DFT results

Crystal & Space group & Case & Functional & Result & measured \\
\hline
Ba$_{2}$HgAl$_{2}$O$_{6}$ & R$\bar{3}$m & - & MACE-MPA-0 (machine-learned potential) & frequency of the lowest Γ-point optical mode (negative values denote imaginary frequencies) -123.7 1/cm & - \\
HfTaSi$_{4}$ & F222 & - & PET-OMAD-S (machine-learned potential) & frequency of the lowest Γ-point optical mode (negative values denote imaginary frequencies) 125.6 1/cm & - \\
CdI2-type tin(IV) selenide & - & +1% biaxial strain in the (0001) plane & MACE-MPA-0+D3(BJ) (machine-learned potential) & frequency of the lowest Γ-point optical mode (negative values denote imaginary frequencies) 116.1 1/cm & - \\
MoWS$_{4}$ & P$\bar{6}$m2 & +1% biaxial strain in the (0001) plane, other dimensions held & PET-OMat-S+D3(BJ) (machine-learned potential) & frequency of the lowest Γ-point optical mode (negative values denote imaginary frequencies) 25.01 1/cm & - \\
Al$_{2}$PSb & R3m & +1% biaxial strain in the (0001) plane & PBEsol & frequency of the lowest Γ-point optical mode (negative values denote imaginary frequencies) 70.09 1/cm & - \\
sulphur & P3$_{2}$21 & +1.5% biaxial strain in the (0001) plane & PBEsol+D3 & frequency of the lowest Γ-point optical mode (negative values denote imaginary frequencies) 29.22 1/cm & - \\
Ga$_{3}$AlN$_{4}$ & P$\bar{4}$3m & +1.6% biaxial strain in the (001) plane, other dimensions held & PET-MAD-S 1.6+D3(BJ) (machine-learned potential) & frequency of the lowest Γ-point optical mode (negative values denote imaginary frequencies) 196.3 1/cm & - \\
Ge$_{7}$Se$_{6}$Te & C2/m & - & LDA & frequency of the lowest Γ-point optical mode (negative values denote imaginary frequencies) -93.60 1/cm & - \\
Ti$_{3}$MoSi$_{4}$ & Pmmm & -2.25% biaxial strain in the (010) plane, other dimensions held & PBEsol & frequency of the lowest Γ-point optical mode (negative values denote imaginary frequencies) 67.45 1/cm & - \\
Al$_{2}$PAs & R3m & on the lattice of Ga2PAs & GFN1-xTB (tight binding) & frequency of the lowest Γ-point optical mode (negative values denote imaginary frequencies) 76.49 1/cm & - \\
PtPdGeSi & Pmn2$_{1}$ & - & MACE-MPA-0 (machine-learned potential) & frequency of the lowest Γ-point optical mode (negative values denote imaginary frequencies) 52.86 1/cm & - \\
TiIr$_{2}$Al$_{3}$ & P$\bar{3}$m1 & - & MACE-MPA-0 (machine-learned potential) & frequency of the lowest Γ-point optical mode (negative values denote imaginary frequencies) 44.44 1/cm & - \\
AlN & P63mc & on the lattice of NbN & PET-OMAD-S (machine-learned potential) & frequency of the lowest Γ-point optical mode (negative values denote imaginary frequencies) 172.4 1/cm & - \\
α-BaSnP$_{2}$O$_{8}$ & - & -1.5% uniaxial strain along [010] & PBE & frequency of the lowest Γ-point optical mode (negative values denote imaginary frequencies) 36.32 1/cm; relative permittivity ε$_{r}$ (electronic contribution, averaged over directions) 2.920; directionally averaged long-wavelength refractive index 1.709 & - \\
LiGaO2 & P63/mmc & - & PBE & frequency of the lowest Γ-point optical mode (negative values denote imaginary frequencies) -200.9 1/cm; relative permittivity ε$_{r}$ (electronic contribution, averaged over directions) 3.572; directionally averaged long-wavelength refractive index 1.890; birefringence Δn (n$_{e}$ − n$_{o}$) -0.241 & LiGaO2 (Pna21): electronic permittivity 2.93 (along b, by spectroscopic ellipsometry), refractive index 1.7626 (single crystal, at 580 nm, middle principal value) \\
gallium(II) selenide & - & two-dimensional (2D) nanosheet, -3% uniaxial strain in its plane, at right angles to a shortest lattice vector & MACE-MPA-0 (machine-learned potential) & frequency of the lowest Γ-point optical mode (negative values denote imaginary frequencies) 57.56 1/cm & - \\
TiSnSi2O8 & P-4m2 & - & SevenNet-0 (machine-learned potential) & frequency of the lowest Γ-point optical mode (negative values denote imaginary frequencies) -106.9 1/cm & - \\
LaPd$_{2}$As$_{2}$ & I4/mmm & +2% biaxial strain in the (001) plane, other dimensions held & PBE & frequency of the lowest Γ-point optical mode (negative values denote imaginary frequencies) 17.03 1/cm & - \\
AlGaF6 & R-3 & - & PBE & frequency of the lowest Γ-point optical mode (negative values denote imaginary frequencies) 104.3 1/cm; relative permittivity ε$_{r}$ (electronic contribution, averaged over directions) 2.106; directionally averaged long-wavelength refractive index 1.451; birefringence Δn (n$_{e}$ − n$_{o}$) 0.003 & - \\
Zn$_{4}$C$_{3}$ & R$\bar{3}$m & - & PET-OMAD-S (machine-learned potential) & frequency of the lowest Γ-point optical mode (negative values denote imaginary frequencies) 51.60 1/cm & - \\
1T-ZrS2 & P-3m1 & on the lattice of ZrSe2 & PBE+D3(BJ) & frequency of the lowest Γ-point optical mode (negative values denote imaginary frequencies) 141.2 1/cm & - \\
In2PAs & P-4m2 & - & GFN1-xTB (tight binding) & frequency of the lowest Γ-point optical mode (negative values denote imaginary frequencies) 33.31 1/cm & - \\
Zn$_{2}$TiSiO$_{6}$ & P4/mmm & - & SevenNet-l3i5 (machine-learned potential) & frequency of the lowest Γ-point optical mode (negative values denote imaginary frequencies) -325.2 1/cm & - \\
B2NP & P-6m2 & - & rev-vdW-DF2 & frequency of the lowest Γ-point optical mode (negative values denote imaginary frequencies) -207.3 1/cm & - \\
ThGa$_{2}$ & I4$_{1}$/amd & +1.6% biaxial strain in the (001) plane & PBEsol & frequency of the lowest Γ-point optical mode (negative values denote imaginary frequencies) 52.83 1/cm & - \\
KGdMo$_{2}$O$_{6}$ & P4/mmm & - & PET-OMat-S (machine-learned potential) & frequency of the lowest Γ-point optical mode (negative values denote imaginary frequencies) -82.25 1/cm & - \\
lithium bromide & - & two-dimensional (2D) nanosheet & PBEsol & frequency of the lowest Γ-point optical mode (negative values denote imaginary frequencies) 62.24 1/cm & - \\
TaTi$_{2}$VO$_{8}$ & Cm & - & PET-OMat-S+D3(BJ) (machine-learned potential) & frequency of the lowest Γ-point optical mode (negative values denote imaginary frequencies) 95.71 1/cm & - \\
ZrTaHf$_{2}$N$_{4}$ & R$\bar{3}$m & - & PET-OMAD-S (machine-learned potential) & frequency of the lowest Γ-point optical mode (negative values denote imaginary frequencies) 90.69 1/cm & - \\
MnFe$_{4}$Pt$_{2}$Co$_{3}$ & Pm & - & PET-OMat-S (machine-learned potential) & frequency of the lowest Γ-point optical mode (negative values denote imaginary frequencies) 75.67 1/cm & - \\
TaNb6N7 & R-3m & - & PET-MAD-S 1.6 (machine-learned potential) & frequency of the lowest Γ-point optical mode (negative values denote imaginary frequencies) -65.23 1/cm & - \\
Ba$_{2}$SrTi$_{3}$O$_{9}$ & Pmm2 & +2% uniaxial strain along [010] & MACE-MPA-0 (machine-learned potential) & frequency of the lowest Γ-point optical mode (negative values denote imaginary frequencies) -209.2 1/cm & - \\